## W4S5Se3 in Cm, Cm order with 40% unlike pairs
r2SCAN results
remark: doubtful: it includes the strain energy of another functional's geometry
energy relative to the Cm ordering with 35% unlike pairs: -2.750 meV/atom

## rocksalt MgTe, starting from the P3121 structure
r2SCAN+D3(BJ)-ATM results
formation enthalpy: -1.00 eV atom⁻¹
experiment: MgTe (P63mc): formation enthalpy = -208 kJ/mol (powder, tabulated experimental enthalpy)

## C40 NbSi₂
r2SCAN results
K_0: 184 GPa
experiment: bulk modulus = 191.5 GPa (single crystal, resonant ultrasound spectroscopy)

## Ga₂InSb₂As in Imm2
PET-MAD-S 1.6 (machine-learned potential) results
softest optical mode frequency at q = 0 (negative if unstable): 50.14 cm^-1

## Sn₃TiSe₈ in R3̄m
vdW-DF-cx results
remark: doubtful: it includes the strain energy of another functional's geometry
formation enthalpy: -0.49 eV atom⁻¹

## TiSiO₄ in P4̄2₁m
r2SCAN+D3(BJ)-ATM results
electron band mass: 2.29 mₑ

## Ni₂PCl in P4̄m2, (001) in-plane biaxial strain of +2%
WC results
remark: without LO-TO splitting
highest-frequency Γ mode without LO–TO splitting: 499 cm^-1

## L10 PtPd in P4/mmm, -0.5% biaxial strain in the (001) plane
vdW-DF-C09 results
softest optical mode frequency at q = 0 (negative if unstable): 143.6 cm^-1

## ordered W₀.₅Mo₀.₅N in Imm2, +1.2% strain applied along the [010] axis
PBE results
lattice constant a: 2.863 Å
b: 5.827 Å
lattice parameter c: 14.89 Å
crystal density: 12.35 g/cm3
mean nearest-neighbor separation: 2.185 Å
shortest N–neighbor distance in the first coordination shell: 2.169 Å

## ordered Mg₀.₇₅Hg₀.₂₅F₂ in Pmmm
PBE results
remark: doubtful
hole conductivity effective mass (directional harmonic mean): 1.651 mₑ

## AuCu₂Ag in P3m1, in the AgCu₂In lattice
PBEsol results
avg. Fermi velocity v_F: 10.62 10⁵ m/s

## Ta3Nb3V2N8 in P3m1, -3% uniaxial strain along [11-20]
r2SCAN results
lattice parameter c: 22.66 Å
crystal density: 10.61 g/cm3
mean nearest-neighbor separation: 2.158 Å
shortest Nb–neighbor distance in the first coordination shell: 2.194 Å
longest Nb bond length in the first coordination shell: 2.232 Å
average strain perpendicular to the loading direction: 0.596 %